With GGA-PBEsol, we obtain for a thin (110)-oriented layer of Sc2HfCu (ca. 9 Å thick, in the ordered crystal's own setting, outermost Cu sites occupied by Ag) a mean nearest-neighbour (NN) spacing of 2.805 angstrom, a thickness t measured between outermost atomic centres of 6.684 angstrom and a dNN between a substituted site and the rest of the film of 2.815 angstrom.
With SCAN+rVV10, we obtain for Sn_Si^{0} in tetragonal ordered Sn0.25Si0.25Ge0.5 in P-4m2 (vs. pure elements, 32 atoms/cell) (remark: doubtful: it includes the strain energy of another functional's geometry) a defect formation energy of -0.07 eV.
With HSE, we obtain for Ge_Si in melilite-type Ba2MgSi2O7 (1 of 8 replaced) a calculated maximum gap around the Fermi energy of 6.110 eV and a calculated highest occupied to lowest unoccupied eigenvalue gap of 6.110 eV. Experimentally, Ba2MgSi2O7 (phase not stated) has a band gap of 7.44 eV (approximate, host of Eu-doped phosphor, photoluminescence excitation).
With HSE, we obtain for the (100) surface of Cu5Zn2Al in I4/mmm (5.6 Å film) (remark: doubtful) an electronic DOS in a window of about ±0.2 eV centered on the Fermi energy of 0.234 states/eV per atom.
Calculations on a thin (001)-oriented layer of Pd8Al (about 8 Å thick, with gallium in place of the outermost aluminum) with GGA-PBEsol yield a work function of 5.12 eV.
Calculations on Zr2NiGe2 in C2/m with r²SCAN yield a cell volume per atom of 16.8 Å^3/atom.
Calculations on Mg2STe in I-42d with HSE yield a lattice parameter a of 6.074 angstrom and a lattice parameter c of 11.99 angstrom.
Calculations on MnNiSeS3 in Cm with rev-vdW-DF2 yield an average distance between S and its 3 nearest neighbours of 2.288 angstrom and an average distance between Se and its 3 nearest neighbours of 2.432 angstrom.
Calculations on a thin (001)-oriented layer of La2Rh2Zn (ca. 12 Å thick, in the ordered crystal's own setting, outermost Rh sites occupied by Co) with optB88-vdW yield a work function of 2.85 eV.
Calculations on Ge_Ga (site 1 of 3) in rhombohedral FeGa in R-3m (1 of 13 replaced) with GGA-PBEsol yield an electronic DOS in a window of about ±0.4 eV centered on the Fermi energy of 0.765 states/eV per atom, a spin polarization ratio near the Fermi energy of -32.93 %, a total magnetization of the cell of 22.52 Bohr magnetons and a maximum spin magnetic moment on a single atom of 2.044 Bohr magnetons.
With HSE, we obtain for Ga_Ge^{0} in orthorhombic Sr4Ga3Ge in Pmm2 (vs. pure elements, 32 atoms/cell) (remark: doubtful: it includes the strain energy of another functional's geometry) a defect formation energy of 0.59 eV.
Calculations on Ga2AlSb3 in Cc with WC yield a calculated maximum gap around the Fermi energy of 0.347 eV and a calculated highest occupied to lowest unoccupied eigenvalue gap of 0.347 eV.
Calculations on rhombohedral SrBi2HfO6 in R3 with BEEF-vdW (remark: doubtful: it includes the strain energy of another functional's geometry) yield a heat of formation of -2.29 eV/atom.
With vdW-DF-cx, we obtain for tetragonal K2BeGeTe4 in I-4 a calculated maximum gap around the Fermi energy of 1.070 eV and a calculated highest occupied to lowest unoccupied eigenvalue gap of 1.070 eV.
With r²SCAN+rVV10, we obtain for K_Nb in ferroelectric LiNbO3 in R3c (12.5% K-doped) a total magnetization of the cell of 4 Bohr magnetons and a maximum spin magnetic moment on a single atom of 0.829 Bohr magnetons.
Calculations on the (100) surface plane of monoclinic TiWO3 in C2/m (t_film = 5.2 Å) with r²SCAN yield a calculated bandgap of 0.00 eV.
Calculations on MnPt5P in P4/mmm with HSE yield a net magnetization of 0.70 μ_B/atom. In the lab, it shows a saturation moment per atom of 0.6414 μB (layered tetragonal, single crystal, in a saturating field, 2 K, magnetisation).
Calculations on Ca_Pb (site 2 of 2) in orthorhombic Pb3O4 in Pbam (1 of 12 replaced) with PET-OMat-S (machine-learned potential) yield a ΔE_sub of -3.36 eV.
Calculations on the (110) surface plane of tetragonal ordered Mg0.5Zn0.5Zr2 in P4/mmm (t_film = 4.4 Å) with HSE yield an electronic DOS in a window of about ±0.2 eV centered on the Fermi energy of 1.057 states/eV per atom.
With r²SCAN+rVV10, we obtain for the (110) surface plane of monoclinic PtAgO2 in C2/m (t_film = 8.8 Å) an E_surf of 2.11 J m-2.
With BEEF-vdW, we obtain for H_i^{0} in monoclinic In2Ga5As6Sb in Cm (42-atom host supercell) (remark: doubtful) a total magnetization of the cell of 0.290 Bohr magnetons and a maximum spin magnetic moment on a single atom of 0.042 Bohr magnetons.
Calculations on the (001) surface plane of monoclinic Sr5Ga2 in C2/c (t_film = 4.0 Å) with PET-OMAD-S (machine-learned potential) yield an E_surf of 0.43 J m-2.
Calculations on N_i^{0} in tetragonal ordered Sr1.5Ca0.5Zn in P4/mmm (24-atom host supercell) with r²SCAN yield an electronic DOS in a window of about ±0.4 eV centered on the Fermi energy of 0.721 states/eV per atom.
With HSE, we obtain for In_Mg in tetragonal MgHf2Zr in P4mm (1 of 9 replaced) a ΔE_sub of -1.20 eV.